HSE06+D3 gives rutile SnO2 [P42/mnm] a V/N of 12 Å^3/atom. Measurements on it find a volume of 11.91 Å³/atom (diffraction).

HSE06 gives Ca23Ge4SbO32 [Amm2] a V/N of 14 Å^3/atom.

r2SCAN+rVV10 predicts that ScSnTe3 [P21/m] has a V/N of 32 Å^3/atom.

r2SCAN predicts that CaLuF5 [C2/c] has a V/N of 17 Å^3/atom.